ordered In$_{0.75}$Ga$_{0.25}$Te (I$\bar{4}$2m)
functional: GGA-PBE
atomic volume: 33.3 Å3/atom

Fe$_{2}$PtRu (P4/mmm), (001)-plane biaxial strain: -0.5%
functional: PET-OMat-S (machine-learned potential)
atomic volume: 13.1 Å3/atom

selenium (Se) (P3$_{1}$21), (0001)-plane biaxial strain: -1.2%
functional: revPBE+D3(BJ)
atomic volume: 22.7 Å3/atom
expt.: unstrained Se (P3121): volume 26.10 Å³/atom (diffraction)

ordered In$_{0.5}$Al$_{0.5}$N (P3m1)
functional: revPBE
atomic volume: 13.4 Å3/atom

LaLuO3 (P3m1), -0.75% biaxial strain in the (0001) plane
functional: PBE+D3(BJ)
atomic volume: 14.5 Å3/atom

ordered AlTe$_{0.5}$Se$_{0.25}$S$_{0.25}$ (P3m1)
functional: PBE+D3(BJ)
atomic volume: 26.6 Å3/atom

rhombohedral BaTiO3 (R3m)
functional: GGA-PBEsol
atomic volume: 12.8 Å3/atom
expt.: volume 12.85 Å³/atom (diffraction)

F$_{4}$KMnNa (P4/mmm)
functional: PBE+U
atomic volume: 16.2 Å3/atom

sodium niobium oxide (NaNbO$_{3}$) (R3m), (0001)-plane biaxial strain: +0.8%
functional: r²SCAN
atomic volume: 12.5 Å3/atom
expt.: unstrained NaNbO3 (Pbcm): volume 11.88 Å³/atom (diffraction)

hexagonal close-packed aluminum
functional: GGA-PBEsol
atomic volume: 16.3 Å3/atom
expt.: Al (Fm-3m): volume 16.60 Å³/atom (diffraction)

ScFeGe (P-62m), no spin
functional: GGA-PBE
atomic volume: 15.3 Å3/atom

HfS$_{4}$Sn (Cmmm), uniaxial strain ∥ [100]: +0.75%
functional: PET-OMAD-S (machine-learned potential)
atomic volume: 22.6 Å3/atom